Calculated properties

Within DFT-PBEsol, cubic SrHfO3 (Pm-3m) is found to have a lowest optical phonon at the zone centre (negative if imaginary) of -33.17 cm⁻¹, a mean electronic relative permittivity of 4.431, a long-wavelength refractive index (mean over directions) of 2.105 and a birefringence (extraordinary less ordinary index) of 0.000. Within DFT-PBE, barium antimonide (BaSb2) (P21/m) is found to have a volume of 36.1 Å³ per atom. In experiments on unstrained PbCl2 (Pnma), the volume is 25.91 Å³/atom (diffraction). Within DFT-PBE, lead chloride (PbCl2) (Fm-3m) (-1.5% uniaxial strain parallel to [110]) is found to have a volume of 29.2 Å³ per atom. gallium aluminum nitride (Ga5AlN6) (P31m) (biaxially strained by +1.5% in the (0001) plane) was studied in DFT (LDA), where its energy relative to the unstrained cell equals 6.888 meV/atom and its mean in-plane stress, positive in tension equals 6.537 GPa. In experiments on Pt3In (Pm-3m), the volume is 15.86 Å³/atom (diffraction). L12 Pt3In (Pm-3m) was studied in PET-OMat-S (machine-learned potential), where its volume equals 16.6 Å³ per atom. Within DFT-r2SCAN, rubidium potassium vanadium fluoride (RbKV2F10) (Pmc21) is found to have a calculated gap between filled and empty bands at the mesh's k-points, which can be wider than the band gap (0 if under 0.1 eV) of 0.96 eV. MgEuGa (Pnma) was studied in PBE+U, where its largest spin moment on one atom equals 6.770 μB. Within PBE+D3(BJ), BiTaS2Se2 (Cm) (-1.5% uniaxial strain parallel to [010]) is found to have a volume of 23.8 Å³ per atom.